First-principles data

SevenNet-0 (machine-learned potential) run on Hf₂GeAs₃ (#115) finished: volume = 19 Å³/atom
DFT (r2SCAN) run on RuTi (#166) finished: volume = 14 Å³/atom; vs lab value: RuTi (Pm-3m): volume = 14.42 Å³/atom (diffraction)
DFT-LDA run on monoclinic arsenic triselenide, -2% uniaxial strain along [001] (remark: doubtful: it relaxed to a cell whose proportions differ from the given one's by over 8%) finished: volume = 23 Å³/atom; vs lab value: unstrained As2Se3 (P21/c): volume = 25.93 Å³/atom (diffraction)
GFN1-xTB (tight binding) run on GaAlP2 (I-42d) finished: volume = 22 Å³/atom